crystal & space group & system & method & remark & result & experiment \\
\hline
Li₂ZnGe & F4̄3m & - & LAK & - & atomic volume 14 Å³/atom & volume 14.28 Å³/atom (diffraction) \\
TiNbO₄ & Pmn2₁ & - & r²SCAN & doubtful & D(E) averaged from about 0.4 eV below to about 0.4 eV above EF 0.411 states/eV per atom & - \\
InCu₇O₄ & P2/m & biaxially strained by +3% in the (100) plane, cell otherwise fixed & r²SCAN & doubtful & hole eff. mass (directional harmonic avg.) 1.168 m_0 & - \\
LiMnOS & P3m1 & - & PET-OMat-S (machine-learned potential) & - & atomic volume 13 Å³/atom & - \\
Li₂TiMoO₆ & R3 & +3% isotropic strain within the (112̄0) plane & PBE & - & calculated VBM–CBM gap 2.7 eV & - \\
ordered Mg₀.₅Zn₀.₅Te & P4̄m2 & biaxially strained by +2.4% in the (110) plane, cell otherwise fixed & SCAN & - & hole eff. mass (directional harmonic avg.) 0.305 m_0 & - \\
ordered Cd₀.₅Hg₀.₅S₀.₅Se₀.₅ & R3m & - & SCAN & doubtful: the gap is so narrow that the bands may be crossed or inverted & calculated VBM–CBM gap 0.1 eV & - \\
RePt₃SSe₇ & P3m1 & - & LDA & - & D(E) averaged from about 0.4 eV below to about 0.4 eV above EF 0.394 states/eV per atom & - \\
stannite Cu₂ZnSnS₄ & - & - & r²SCAN & - & calculated VBM–CBM gap 0.3 eV & - \\
antifluorite Na₂S & Fm3̄m & -0.5% isotropic strain within the (001) plane & PBE & - & strain energy per atom 0.394 meV per atom; average in-plane stress (tensile positive) -0.308 GPa & - \\
SbGaBN₃ & Cm & - & PBEsol & - & atomic volume 11 Å³/atom & - \\
ordered Sc₀.₅In₀.₂₅Al₀.₂₅N & Cm & under 10 GPa & PBE & - & εs 37 & - \\